Al6 As1 P3 Sb2 in Pm by PET-MAD-S 1.6 (machine-learned potential) -> B$_{0}$ 65 GPa
Br1 Cl5 Na6 in C2/m, neutral Vac$_{Na}$ (next to 1 Br and 5 Cl), supercell of 36 atoms by DFT (PBEsol) -> computed maximum gap around the Fermi energy 4.732 eV, computed energy gap between occupied and unoccupied states 0.000 eV
Al2 As1 P1(11-20) surface in P3m1, slab thickness = 5.9 Å by rSCAN -> ionization potential 5.86 eV
Ga2 In5 N7 in R3m by PET-MAD-S 1.6+D3(BJ) (machine-learned potential) -> stiffness matrix element C44 50.93 GPa
S1 Se1 Sn1(1 1 0) surface in Imma, slab thickness = 5.3 Å by LAK -> computed VBM–CBM gap 1.47 eV; vs measured: S1 Se1 Sn1 (alloy, P-3m1): band gap 1.59 eV (nanostructure, diffuse reflectance)
Ga2 N1 P1(11-20) surface in P3m1, slab thickness = 5.3 Å by DFT (PBEsol) -> computed VBM–CBM gap 0.98 eV
1T-nickel ditelluride(10-10) surface in P-3m1, slab thickness = 13.3 Å by DFT (PBE) -> E$_{surf}$ 0.42 J/m^2
PbSnSeTe in R3m, (11-20) surface, 6.6 Å film by CHGNet 0.3.0 (machine-learned potential) -> E$_{surf}$ 0.17 J/m^2
GaAlP2 in P3m1, (11-20) surface, 11.7 Å film by DFT-LDA -> ionization potential 5.71 eV
Mo1 W2(0 0 1) surface in I4/mmm, slab thickness = 4.7 Å by WC -> DOS near E$_{F}$ (about ±0.2 eV) 2.023 states/eV per atom
S1 Se3 Ti2, two-dimensional crystal by DFT (PBE) -> workfunction 5.50 eV
Al4 Ba1 in I4/mmm, neutral Vac$_{Ba}$, supercell of 45 atoms by PBE+D3(BJ) -> DOS near E$_{F}$ (about ±0.4 eV) 0.285 states/eV per atom